First-principles data

Within PBEsol, BaPd2PAs (space group P4mm) is found to have an a-axis length of 4.273 angstrom and a unit cell dimension c of 5.691 angstrom.
Hf$_{2}$ZrTiSi$_{4}$ (space group Pm) was studied in PBEsol, where its a-axis length equals 5.174 angstrom, its lattice parameter b equals 3.727 angstrom and its unit cell dimension c equals 6.780 angstrom.
Within PBEsol, Al$_{5}$P$_{2}$As$_{3}$ (space group R3m) is found to have an a-axis length of 3.954 angstrom and a unit cell dimension c of 48.42 angstrom.
Cu$_\text{Fe}$ in FeCo$_{3}$B$_{2}$ (space group Fmm2) (1 out of 6) was studied in PBE, where its a-axis length equals 4.223 angstrom, its lattice parameter b equals 7.135 angstrom, its unit cell dimension c equals 7.025 angstrom, its avg. dopant–NN distance (15 neighbors) equals 2.491 angstrom and its relative change in volume per atom equals 0.063 %.
Ge$_{5}$Si (space group Cm) (biaxially strained by +1.5% in the (11-20) plane ({110} in cubic notation)) was studied in PBE, where its a-axis length equals 7.104 angstrom, its lattice parameter b equals 4.017 angstrom and its unit cell dimension c equals 10.03 angstrom.
C substituting for N in InGaNAs (space group R3m) (25% C) was studied in PBE, where its a-axis length equals 3.648 angstrom, its unit cell dimension c equals 20.24 angstrom, its avg. dopant–NN distance (4 neighbors) equals 2.138 angstrom and its relative change in volume per atom equals -1.732 %.
K$_{3}$B$_{2}$Ta$_{3}$O$_{12}$ (space group P-62m) was studied in PBEsol, where its a-axis length equals 8.806 angstrom and its unit cell dimension c equals 3.905 angstrom. Experimentally, K3B2Ta3O12 (P-62m) has a = 8.782, c = 3.899 Å (295 K).
Zr$_\text{Hf}$ in Hf$_{2}$Pd (space group I4/mmm) (dopant: Zr, 5.56%) was studied in r²SCAN, where its a-axis length equals 3.272 angstrom, its unit cell dimension c equals 10.76 angstrom, its avg. dopant–NN distance (14 neighbors) equals 3.142 angstrom and its relative change in volume per atom equals 0.229 %.
ZrTiN2 (space group Cmmm) was studied in r²SCAN, where its a-axis length equals 8.878 angstrom, its lattice parameter b equals 12.52 angstrom and its unit cell dimension c equals 3.128 angstrom.
Within r²SCAN, Ba$_{2}$Ge (space group Pnma) is found to have an a-axis length of 8.475 angstrom, a lattice parameter b of 5.439 angstrom and a unit cell dimension c of 10.13 angstrom. In the lab, it shows a = 8.38, b = 5.48, c = 10.04 Å (diffraction, on the paper's own axes).
Within r2SCAN+D3(BJ), antimony selenoiodide (space group Pnma) is found to have an a-axis length of 8.837 angstrom, a lattice parameter b of 4.139 angstrom and a unit cell dimension c of 10.53 angstrom. In experiments on it, a = 8.698, b = 4.127, c = 10.412 Å (diffraction, on the paper's own axes).
Within PBEsol, Ta2NbN3 (space group P-62c) is found to have an a-axis length of 5.184 angstrom and a unit cell dimension c of 5.792 angstrom.